Computed values

Compound  Space group  Theory  Result  measured
B2 ZnY  Pm-3m  GGA-PBEsol  elastic tensor component C44 46.75 GPa; isotropic Poisson ratio (VRH) 0.277; speed of sound (longitudinal, polycrystalline) 4.360 km s⁻¹; aggregate shear-wave velocity V_S 2.420 km s⁻¹; θ_D^el 287.3 K  C44 47.3 GPa (single crystal, single-crystal measurement), Debye temperature 306.8 K (single crystal, from elastic constants, single-crystal elastic constants)
AcScSeO6  P312  SevenNet-0+D3(BJ) (machine-learned potential)  elastic tensor component C44 49.03 GPa; isotropic Poisson ratio (VRH) 0.315; speed of sound (longitudinal, polycrystalline) 5.274 km s⁻¹; aggregate shear-wave velocity V_S 2.743 km s⁻¹; θ_D^el 379.4 K  -
SnGeTe  P4/nmm  MACE-MPA-0 (machine-learned potential)  elastic tensor component C44 5.99 GPa; isotropic Poisson ratio (VRH) 0.319; speed of sound (longitudinal, polycrystalline) 2.491 km s⁻¹; aggregate shear-wave velocity V_S 1.285 km s⁻¹; θ_D^el 140.1 K  -
Ca2Co3Zn  R-3m  MACE-MPA-0 (machine-learned potential)  elastic tensor component C44 30.83 GPa; isotropic Poisson ratio (VRH) 0.302; speed of sound (longitudinal, polycrystalline) 4.803 km s⁻¹; aggregate shear-wave velocity V_S 2.557 km s⁻¹; θ_D^el 333.9 K  -
Sc3Ni2Zn  P4/mmm  MACE-MPA-0 (machine-learned potential)  elastic tensor component C44 44.39 GPa; isotropic Poisson ratio (VRH) 0.287; speed of sound (longitudinal, polycrystalline) 5.320 km s⁻¹; aggregate shear-wave velocity V_S 2.909 km s⁻¹; θ_D^el 376.9 K  -
BaSb2B2O7  R32  SevenNet-l3i5+D3(BJ) (machine-learned potential)  elastic tensor component C44 21.73 GPa; isotropic Poisson ratio (VRH) 0.337; speed of sound (longitudinal, polycrystalline) 4.880 km s⁻¹; aggregate shear-wave velocity V_S 2.420 km s⁻¹; θ_D^el 335.6 K  -
In2Ga5P3Bi4  R3m  PET-OMat-S (machine-learned potential)  elastic tensor component C44 21.14 GPa; isotropic Poisson ratio (VRH) 0.273; speed of sound (longitudinal, polycrystalline) 3.476 km s⁻¹; aggregate shear-wave velocity V_S 1.942 km s⁻¹; θ_D^el 208.2 K  -
Al6NP5  P3m1  PET-MAD-S 1.6 (machine-learned potential)  elastic tensor component C44 45.93 GPa; isotropic Poisson ratio (VRH) 0.282; empirically estimated Vickers hardness 6.979 GPa; speed of sound (longitudinal, polycrystalline) 7.897 km s⁻¹; aggregate shear-wave velocity V_S 4.350 km s⁻¹; θ_D^el 543.4 K  -